DFT results

We ran DFT-PBEsol on marcasite-type RuP₂ (Pnnm) and found that its energy of formation is -0.70 eV per atom.
Measurements on AlOCl (Pmmn) find a formation enthalpy of -794.8 kJ/mol (powder, 298 K, solution calorimetry). We ran PBE+D3 on AlOCl (Pmmn) and found that its energy of formation is -2.44 eV per atom.
In experiments on ZnBr2 (I41/acd), the formation enthalpy is -328 kJ/mol (298 K). When ZnBr₂ (zinc bromide) (I4₁/acd) is calculated with BEEF-vdW, with its ensemble's spread, the energy of formation is -0.93 eV per atom.
We ran DFT-PBE on KAg2SbS4 (I-42m) and found that its energy of formation is -0.39 eV per atom.
We ran OFR2 on HoRh2 (Fd-3m) and found that its energy of formation is -0.76 eV per atom.
As measured, CaO (Fm-3m) has a formation enthalpy of -151.9 kcal/mol (rock-salt, 298 K). We ran r2SCAN+rVV10 on rock-salt CaO and found that its energy of formation is -3.28 eV per atom.
When Fe2P-type Pt₂Ge (P-62m) is calculated with vdW-DF-cx, the energy of formation is -0.36 eV per atom.
In experiments on SiC (F-43m), the formation enthalpy is -65.3 kJ/mol (cubic, beta, 298.15 K). When 3C-SiC (F-43m) is calculated with vdW-DF-cx, the energy of formation is -0.28 eV per atom.
When cubic Laves phase LuAl₂ is calculated with optB86b-vdW, the energy of formation is -0.49 eV per atom.
When sphalerite-type CuF is calculated with HSEsol, the energy of formation is -0.97 eV per atom.
When MnPd (Pm-3m) is calculated with revPBE, the energy of formation is -0.35 eV per atom.
When ThCr2Si2-type BaPd₂As₂ (I4/mmm) is calculated with DFT-PBE, the energy of formation is -0.76 eV per atom.
In the lab, CsNO3 (P31) shows a formation enthalpy of -495 kJ/mol (hexagonal). We ran DFT-r2SCAN on CsNO3 (P31) and found that its energy of formation is -1.07 eV per atom.
When NaAsSe2 (Pbca) is calculated with BLYP, the energy of formation is -0.59 eV per atom.
Experimentally, TaSi2 (P6422) has a formation enthalpy of -119.2 kJ/mol (hexagonal). When C40 TaSi₂ is calculated with MS2, the energy of formation is -0.36 eV per atom.
In the lab, MoSe2 (P63/mmc) shows a formation enthalpy of -234.4 kJ/mol (298 K, fluorine combustion calorimetry). We ran DFT-r2SCAN on 2H-MoSe₂ and found that its energy of formation is -0.75 eV per atom.
As measured, TiOCl (Pmmn) has a formation enthalpy of -761.5 kJ/mol (FeOCl type, 298 K). We ran r2SCAN+U+rVV10 on TiOCl (Pmmn) and found that its energy of formation is -2.66 eV per atom.
In experiments on ScF3 (Pm-3m), the formation enthalpy is -1629.2 kJ/mol (298 K). We ran HSEsol on ReO3-type ScF₃ and found that its energy of formation is -4.22 eV per atom.
We ran revTPSS on XA-type Fe₂CoSi and found that its energy of formation is -0.45 eV per atom.
We ran B3LYP on Rb2TeI6 (Fm-3m) and found that its energy of formation is -0.83 eV per atom.
As measured, Tl2S (R-3) has a formation enthalpy of -97.1 kJ/mol, or -0.335 eV/atom (298 K). We ran HSE06+D3 on Tl2S (R3) and found that its energy of formation is -0.35 eV per atom.
When KClO3 (P21/m) is measured, the formation enthalpy is -397.7 kJ/mol (298.15 K, National Bureau of Standards evaluation of thermochemical measurements). We ran r2SCAN+D3 on monoclinic KClO₃ and found that its energy of formation is -0.86 eV per atom.
When intermetallic NbRh₃ (Pm-3m) is calculated with r2SCAN-L, the energy of formation is -0.52 eV per atom.
We ran PBE+U on Sr₃Cr₂O₈ (strontium chromium oxide) (R-3m) and found that its energy of formation is -2.63 eV per atom.
We ran optB86b-vdW on PbVO₃Cl (Pnma) and found that its energy of formation is -2.05 eV per atom.
Experiment gives AgCl (Fm-3m) a formation enthalpy of -127.1 kJ/mol (298 K). When rock-salt AgCl (Fm-3m) is calculated with DFT-PBEsol, the energy of formation is -0.42 eV per atom.
We ran DFT-r2SCAN on CsVO₃ (cesium vanadium oxide) (Pbcm) and found that its energy of formation is -2.52 eV per atom.
Experiment gives VAl3 (I4/mmm) a formation enthalpy of -111 kJ/mol (at 298 K, by calorimetry). When D022 VAl3 (I4/mmm) is calculated with MACE-MPA-0 (a learned potential that was trained on PBE), at its own relaxed structure and not DFT's, the energy of formation is -0.27 eV per atom.
Measurements on BaSe (Fm-3m) find a formation enthalpy of -89 kcal/mol, or -1.93 eV/atom (298.15 K). We ran LAK on rock-salt BaSe (Fm-3m) and found that its energy of formation is -2.33 eV per atom.
As measured, Mg2Cu (Fddd) has a formation enthalpy of -0.0995 eV/atom (298 K). When intermetallic Mg₂Cu (Fddd) is calculated with vdW-DF3-opt2, the energy of formation is -0.11 eV per atom.
Experiment gives NaNO2 (Imm2) a formation enthalpy of -358.7 kJ/mol (298.15 K, evaluated value quoted from National Bureau of Standards Technical Note 270). When NaNO₂ (Imm2) is calculated with DFT-HSE06, the energy of formation is -0.85 eV per atom.
When CuSCN (Pbca) is calculated with optB88-vdW, the energy of formation is 0.13 eV per atom.